HfZrTi2Si2Ge2 (Pm, no. 6), biaxially strained by -3% in the (100) plane by GGA-PBE -> V/N 16 Å³ per atom
NaMgSb (P4/nmm, no. 129) by r2SCAN+D4 -> V/N 27 Å³ per atom; vs expt.: volume = 27.57 Å³/atom (diffraction)
ordered Cd0.5Zn0.5Te (R3m, no. 160) by GGA-PBE -> V/N 33 Å³ per atom
ordered Sn0.5Ge0.5 (I-4m2, no. 119) by GFN1-xTB (tight binding) -> V/N 20 Å³ per atom
calomel (dimercury dichloride), biaxially strained by +2% in the (100) plane by rev-vdW-DF2 -> V/N 28 Å³ per atom; vs expt.: unstrained HgCl (I4/mmm): volume = 27.35 Å³/atom (diffraction)
wurtzite zinc(II) oxide (P63mc, no. 186), ε_[1-100] = +1%, uniaxial by r2SCAN+D3(BJ)-ATM -> V/N 12 Å³ per atom; vs expt.: unstrained ZnO (P63mc): volume = 11.90 Å³/atom (293 K, diffraction)
FeCoPtNi (Pmmm, no. 47), ε_[001] = -0.8%, uniaxial by EAM (force field) -> V/N 12 Å³ per atom
γ-CuBr (F-43m) by r²SCAN -> V/N 23 Å³ per atom; vs expt.: volume = 23.03 Å³/atom (diffraction)
elemental iron (I4/mmm, no. 139) by r2SCAN+rVV10 -> V/N 11 Å³ per atom; vs expt.: Fe (Im-3m): volume = 11.78 Å³/atom (298 K, diffraction)
niobium subcarbide (P-3m1, no. 164), ε_[11-20] = +0.75%, uniaxial by PET-OMAD-S (machine-learned potential) -> V/N 14 Å³ per atom
Pb4SnSeTe4 (Imm2), +1.2% uniaxial strain along [001] by PET-OMat-S (machine-learned potential) -> V/N 34 Å³ per atom
6H-carborundum by LDA -> V/N 10 Å³ per atom; vs expt.: volume = 10.36 Å³/atom (6-layer polytype, diffraction)
zinc blende indium(III) phosphide (F-43m, no. 216) by r2SCAN+D3(BJ) -> V/N 25 Å³ per atom; vs expt.: volume = 25.27 Å³/atom (diffraction)
ordered Mg0.75Zn0.25O (Cmmm, no. 65) by GGA-PBEsol -> V/N 9 Å³ per atom
ordered Sc0.6Ga0.4N (I4/mmm, no. 139) by PET-OMAD-S (machine-learned potential) -> V/N 11 Å³ per atom
Be3ZnS2Te2 (R3m, no. 160) by MACE-MPA-0 (machine-learned potential) -> V/N 20 Å³ per atom
2H-ScCuO2 (P63/mmc, no. 194), biaxially strained by -1.6% in the (0001) plane by PET-OMat-S (machine-learned potential) -> V/N 13 Å³ per atom; vs expt.: unstrained ScCuO2 (P63/mmc): volume = 12.79 Å³/atom (250 K, diffraction)
VSnS3Se (P21/m, no. 11) by PBE+D3(BJ) -> V/N 20 Å³ per atom
Sn5Ge3Si4 (P3m1, no. 156) by PET-OMat-S (machine-learned potential) -> V/N 28 Å³ per atom
Sc2InAlO6 (P-6m2, no. 187) by r²SCAN -> V/N 12 Å³ per atom
ordered Hf0.75Ti0.25N (Pm-3m, no. 221), ε_[111] = +0.5%, uniaxial by GGA-PBE -> V/N 11 Å³ per atom
titanium monoaluminide (Cmcm, no. 63) by GGA-PBE -> V/N 17 Å³ per atom
lanthanum metal (Im-3m, no. 229) by r²SCAN -> V/N 38 Å³ per atom; vs expt.: La (Fm-3m): volume = 37.30 Å³/atom (diffraction)
Ba4ScSbTa2O12 (P4/mmm, no. 123), ε_[110] = +1%, uniaxial by GGA-PBEsol -> V/N 14 Å³ per atom
zirconium(IV) selenide (P42/nmc, no. 137), external pressure of 2 GPa by GGA-PBEsol -> V/N 23 Å³ per atom
Sn3Se4Te2 (P-3m1) by rev-vdW-DF2 -> V/N 28 Å³ per atom
TiSn2S4Se2 (P-3m1), -0.8% biaxial strain in the (0001) plane by PET-MAD-S 1.6+D3(BJ) (machine-learned potential) -> V/N 23 Å³ per atom
iron monoboride (Cmcm, no. 63) by PET-OMat-S (machine-learned potential) -> V/N 8 Å³ per atom; vs expt.: FeB (Pnma): volume = 8.23 Å³/atom (300 K, diffraction)
BiGe2SbTe5 (P3m1, no. 156) by rev-vdW-DF2 -> V/N 31 Å³ per atom
zinc blende Si0.5Ge0.5 (F-43m, no. 216) by GGA-PBEsol -> V/N 21 Å³ per atom
TiZr2O6 (Immm, no. 71), external pressure of 5 GPa by PET-OMat-S+D3(BJ) (machine-learned potential) -> V/N 10 Å³ per atom
Li2LaIn (Fm-3m, no. 225) by MACE-MPA-0 (machine-learned potential) -> V/N 22 Å³ per atom